Computed values

Formula; Symmetry; System; Theory; Remark; Result; observed
Sn4S5Se2Te; P3m1; -; r2SCAN+D3(BJ); -; "lattice constant a 3.751 Å; lattice constant c 24.51 Å; density 5.121 g/cm³; mean distance to the nearest neighbour 2.637 Å; shortest distance from Sn to its first shell of neighbours 2.594 Å; longest distance from Sn to its first shell of neighbours 2.883 Å"; -
HCl3; P21/m; -; ωB97X; -; theoretical band gap 8.84 eV; -
low quartz (SiO2); -; -; PBEsol+D3(BJ); -; theoretical smallest direct gap 6.017 eV; SiO2 (P42/mnm): optical gap = 8.75 eV (single crystal, 290 K, optical absorption threshold)
monoclinic Pb2H2Cl4; P21/c; -; rMS-RPBEl; -; mean electron effective mass 0.78 electron masses; -
Mn4FeNi3; Pmmm; -; SevenNet-0 (machine-learned potential); -; formation energy -0.02 eV per atom; -
RhCu5; R32; -; r2SCAN+rVV10; -; formation energy 0.03 eV per atom; -
Sc6Zn6In2Sn; C2/m; -; r2SCAN; -; volume 19.2 Å³ per atom; -
tetragonal UAsSe; I4/mmm; -; r2SCAN; -; bulk modulus 84 GPa; UAsSe (P4/nmm): bulk modulus = 99 GPa
Mg2ZnAl2; P2/m; -; HSE06; -; volume 18.7 Å³ per atom; -
monoclinic NaBiW2O8; C2/m; -; r2SCAN; -; volume 13.4 Å³ per atom; -
V2WS4Te2; P3m1; -; rev-vdW-DF2; -; net magnetic moment 0.16 μB per atom; -
cubic ordered Ti0.0625Zr0.9375; Pm-3m; -; HSE06; -; volume 22.7 Å³ per atom; -
trigonal Fe5Sn; P-3m1; -; HSE06; -; theoretical band gap 0.00 eV; -
monoclinic KAuTeSe2; C2/c; -; PBEsol; doubtful; "mean electronic relative permittivity 11.80; long-wavelength refractive index (mean over directions) 3.435"; -
Y4AlSb5; I4/m; -; HSE06; doubtful: it includes the strain energy of another functional's geometry; formation energy -1.01 eV per atom; -
monoclinic NiIr2Se4; C2/m; -2.4% uniaxial strain along [001]; PBEsol+DMFT; -; "largest lasting moment of a d shell in the paramagnet 0.440 μB; largest instantaneous moment of a d shell 1.044 μB; mass enhancement of the quasiparticles 1.684"; -
Hf2InC MAX phase; P63/mmc; -; r2SCAN; -; "lattice constant a 3.310 Å; lattice constant c 14.78 Å; density 11.46 g/cm³; mean distance to the nearest neighbour 2.481 Å"; a = 3.304 Å (powder, X-ray diffraction), density = 11.57 g/cm³ (theoretical density from lattice parameters)
half-Heusler ZrPdPb; -; -; EAM (force field); -; volume 25.9 Å³ per atom; -
tetragonal HfPt2Ni; I4/mmm; -; PBEsol; -; "elastic constant C13 188.8 GPa; elastic constant C33 349.5 GPa; elastic constant C44 115.3 GPa; Poisson's ratio (Hill average) 0.316; longitudinal speed of sound in a polycrystal 4.588 km/s; transverse speed of sound in a polycrystal 2.378 km/s"; -
Mg2SnSiN4; I-4; -4.5% biaxial strain in the (001) plane; PBEsol+D3; -; volume 11.9 Å³ per atom; -
Nb3TaC3; R3m; -; WC; -; density of states within about 0.2 eV of the Fermi level 0.393 states/eV per atom; -
tetragonal InGa2TiP4; P-42m; -; r2SCAN; -; net magnetic moment 0.12 μB per atom; -
tetragonal Mn14CrCo; P4/mmm; at 12 GPa; MEAM (force field); -; volume 11.5 Å³ per atom; -
monoclinic ScBi2AlGaN5; Cm; -; HSE06; -; mean electron effective mass 0.54 electron masses; -
orthorhombic WGe2; Fddd; on the lattice of TiGe2; r2SCAN-L; -; theoretical band gap 0.00 eV; -
monoclinic Cd3Hg2ZnTe6; Cm; -; MACE-MPA-0 (machine-learned potential); -; volume 35.6 Å³ per atom; -
6R-TaS2; R3m; -0.8% uniaxial strain along [1-100]; LDA; -; density of states within about 0.2 eV of the Fermi level 0.570 states/eV per atom; -
hexagonal SrHOF; P63mc; +3% shear strain between [1-100] and [11-20]; PBEsol; -; mean electron effective mass 0.49 electron masses; -
monoclinic Sc2BiSbS6; Cm; -; r2SCAN+rVV10+SOC; -; mean electron effective mass 0.88 electron masses; -
tetragonal Cu3SbSe4; I-42m; -0.75% biaxial strain in the (110) plane; PET-OMAD-S (machine-learned potential); -; volume 22.0 Å³ per atom; unstrained Cu3SbSe4 (I-42m): volume = 22.59 Å³/atom (diffraction)
tetragonal C5H5NO; P41212; at 4 GPa; rVV10; doubtful; mean electron effective mass 2.27 electron masses; -
Ba6SnO8; Fm-3m; +1.5% biaxial strain in the (001) plane; PBEsol; -; theoretical smallest direct gap 1.434 eV; -